Simulation summary

compound	symmetry	case	theory	remark	result	observed
CsCl-type FeRh	-	-	optB88-vdW	-	atomic volume 13.5 A^3/atom	volume = 13.41 Å³/atom (diffraction)
hexagonal close-packed Ti	-	-2.4% (0001) biaxial strain, out-of-plane dimension fixed	vdW-DF-C09	-	lowest ω_opt(Γ) (< 0 if imaginary) 125.4 cm⁻¹	-
greenockite (CdS)	-	-	PW91	-	harmonic mean of the directional hole effective masses 0.336 m_0	hole mass = 0.8 m_e (wurtzite)
Ta₂O₅	Cmmm	biaxially strained by +0.75% in the (001) plane	PBE	-	cell length a 3.900 angstrom; b-axis lattice constant 13.25 angstrom; length of lattice vector c 3.888 angstrom; ρ_calc 7.306 g/cc; nearest-neighbor distance averaged over all atoms 1.959 angstrom; shortest center-to-vertex distance in the O coordination polyhedron 1.928 angstrom	unstrained Ta2O5 (phase not stated): density = 8.02 g/cm³
FeCdIn8	C222	-	WC	-	electronic DOS in a window of about ±0.2 eV centered on the Fermi energy 0.574 states/eV per atom; near-EF spin polarization -32.38 %; maximum atom-resolved spin moment 2.071 μB	-
SnGeCS	R3m	P = 16 GPa	PBEsol	-	atomic volume 15.8 A^3/atom	-
Li₂Al₂SiGe₃O₁₂	P1	-	PBE0	-	theoretical band gap 6.24 eV	-
SnCoO₂	Pmmm	-	SevenNet-l3i5 (machine-learned potential)	doubtful	Γ-point frequency of the computational cell's topmost phonon branch 295.0 cm⁻¹	-
Ce₂NAs	P3m1	-	PBE	-	maximum atom-resolved spin moment 0.764 μB	-
AgPd6AuSn4	C2/m	-	PBEsol	-	E_f -0.45 eV per atom	-
Y₂Sc₃N₅	C2/m	-	PET-OMat-S (machine-learned potential)	without LO-TO splitting	ω_max(Γ) 587 cm⁻¹	-
HfTi₂NbN₄	P2/m	-	PW91	-	electronic DOS in a window of about ±0.2 eV centered on the Fermi energy 0.435 states/eV per atom	-